Simulation summary

Within PET-OMat-S (machine-learned potential), ZnCd₅S₂Te₄ (Cm) is found to have a shear modulus (Hill average) of 15.73 GPa, a Young's modulus (Hill average) of 41.77 GPa, a Poisson's ratio (Hill average) of 0.328, a longitudinal speed of sound in a polycrystal of 3.408 km/s, a transverse speed of sound in a polycrystal of 1.726 km/s and an elastic Debye temperature of 182.4 K. Ni₃Ru₃Co (Imm2) was studied in PET-OMat-S (machine-learned potential), where its shear modulus (Hill average) equals 107.8 GPa, its Young's modulus (Hill average) equals 277.9 GPa, its Poisson's ratio (Hill average) equals 0.289, its longitudinal speed of sound in a polycrystal equals 5.894 km/s, its transverse speed of sound in a polycrystal equals 3.209 km/s and its elastic Debye temperature equals 462.9 K. Ga₄Rh₂Sc (R3̄m) was studied in MACE-MPA-0 (machine-learned potential), where its shear modulus (Hill average) equals 32.32 GPa, its Young's modulus (Hill average) equals 88.28 GPa, its elastic constant C11 equals 172.9 GPa, its elastic constant C12 equals 104.7 GPa, its elastic constant C13 equals 63.56 GPa and its elastic constant C33 equals 180.6 GPa. In experiments on Y2Si2O7 (C2/m), the shear modulus is 65 GPa, the Young's modulus is 188 GPa (beta (type C), ceramic, 300 K, nanoindentation) and the Poisson's ratio is 0.32. Within DFT (PBEsol), β-Y2Si2O7 (C2/m) is found to have a shear modulus (Hill average) of 59.50 GPa, a Young's modulus (Hill average) of 157.0 GPa, a Poisson's ratio (Hill average) of 0.319, a longitudinal speed of sound in a polycrystal of 7.457 km/s and a transverse speed of sound in a polycrystal of 3.842 km/s. Within SevenNet-0 (machine-learned potential), ScRhCoSi2 (F222) is found to have a shear modulus (Hill average) of 45.41 GPa, a Young's modulus (Hill average) of 124.5 GPa, a highest zone-centre vibration of the computed cell of 474.1 cm⁻¹, an energy relative to the I-4m2 order of -8.283 meV/atom, a Poisson's ratio (Hill average) of 0.371 and a longitudinal speed of sound in a polycrystal of 6.108 km/s. Within PET-MAD-S 1.6 (machine-learned potential), Hg₄Se₃Te (R3m) is found to have a shear modulus (Hill average) of 12.80 GPa, a Young's modulus (Hill average) of 34.97 GPa, an elastic constant C11 of 65.53 GPa, an elastic constant C12 of 34.78 GPa, an elastic constant C13 of 30.03 GPa and an elastic constant C33 of 71.55 GPa. In₅AlP₅Bi (P3m1) was studied in PET-OMAD-S (machine-learned potential), where its shear modulus (Hill average) equals 22.27 GPa, its Young's modulus (Hill average) equals 59.41 GPa, its elastic constant C11 equals 92.36 GPa, its elastic constant C12 equals 45.51 GPa, its elastic constant C13 equals 37.78 GPa and its elastic constant C33 equals 109.0 GPa. Pd₄AuSc (F4̄3m) was studied in DFT (PBEsol), where its shear modulus (Hill average) equals 68.04 GPa, its Young's modulus (Hill average) equals 179.9 GPa, its elastic constant C11 equals 242.4 GPa, its elastic constant C12 equals 131.9 GPa, its elastic constant C44 equals 78.18 GPa and its Poisson's ratio (Hill average) equals 0.322. Au₂Ni (Cmcm) was studied in MACE-MPA-0 (machine-learned potential), where its shear modulus (Hill average) equals 34.45 GPa, its Young's modulus (Hill average) equals 95.77 GPa, its highest zone-centre vibration of the computed cell equals 158.5 cm⁻¹, its energy relative to the I4/mmm order equals 39.77 meV/atom, its Poisson's ratio (Hill average) equals 0.390 and its longitudinal speed of sound in a polycrystal equals 3.462 km/s. PbMn₇ (Fm3̄m) was studied in PET-OMat-S (machine-learned potential), where its shear modulus (Hill average) equals 62.37 GPa, its Young's modulus (Hill average) equals 164.1 GPa, its elastic constant C11 equals 192.4 GPa, its elastic constant C12 equals 126.4 GPa, its elastic constant C44 equals 95.33 GPa and its Poisson's ratio (Hill average) equals 0.316. Within DFT (PBEsol), NbLu₂LiO₆ (P2₁/c) is found to have a shear modulus (Hill average) of 59.54 GPa, a Young's modulus (Hill average) of 149.6 GPa, a Poisson's ratio (Hill average) of 0.256, a longitudinal speed of sound in a polycrystal of 4.782 km/s and a transverse speed of sound in a polycrystal of 2.738 km/s. Within PET-OMat-S (machine-learned potential), CuSc₂ (I4/mmm) is found to have a shear modulus (Hill average) of 31.01 GPa, a Young's modulus (Hill average) of 80.32 GPa, an elastic constant C11 of 95.93 GPa, an elastic constant C12 of 42.97 GPa, an elastic constant C13 of 55.37 GPa and an elastic constant C33 of 89.34 GPa.